Calculated properties

## SnPb$_{3}$O [Pm$\bar{3}$m]
MACE-MPA-0 (machine-learned potential) results
cell volume per atom: 26.1 A^3/atom

## NbZr$_{2}$SnO$_{8}$ [P$\bar{4}$m2]
DFT-PBE results
cell volume per atom: 11.8 A^3/atom

## Pt$_{8}$GeSi$_{7}$ [Pm], biaxially strained by -2.25% in the (010) plane
DFT-r2SCAN results
cell volume per atom: 15.0 A^3/atom

## Pt2Mo-type VNi2 [Immm], -2% uniaxial strain along [010]
DFT (LDA) results
cell volume per atom: 10.6 A^3/atom
observed: unstrained VNi2 (Immm): volume 11.57 Å³/atom (diffraction)

## Pt$_{3}$Fe$_{3}$ScP$_{4}$ [Amm2], non-spin-polarized
DFT-PBE results
cell volume per atom: 13.4 A^3/atom

## ErNbO4 [#119]
MACE-MPA-0 (machine-learned potential) results
cell volume per atom: 15.0 A^3/atom

## InGaS2 [P-6m2]
PBE+D3(BJ) results
cell volume per atom: 23.8 A^3/atom

## CO2 [P6222]
PET-OMAD-S (machine-learned potential) results
cell volume per atom: 8.1 A^3/atom
observed: CO2 (Pa-3): volume 14.82 Å³/atom (150 K, diffraction)

## anatase TiO2 [I41/amd], -0.8% biaxial strain in the (100) plane
GFN1-xTB (tight binding) results
cell volume per atom: 10.1 A^3/atom
observed: unstrained TiO2 (I41/amd): volume 11.37 Å³/atom (298 K, diffraction)

## TiIr$_{6}$Si$_{2}$ [P$\bar{6}$], pressurized to 9 GPa
PET-OMat-S (machine-learned potential) results
cell volume per atom: 14.1 A^3/atom

## LaYO3 [P-3m1]
DFT (LDA) results
cell volume per atom: 14.2 A^3/atom

## Co$_{6}$MoTi [P$\bar{6}$m2], biaxially strained by +1.2% in the (0001) plane
DFT-r2SCAN results
cell volume per atom: 11.3 A^3/atom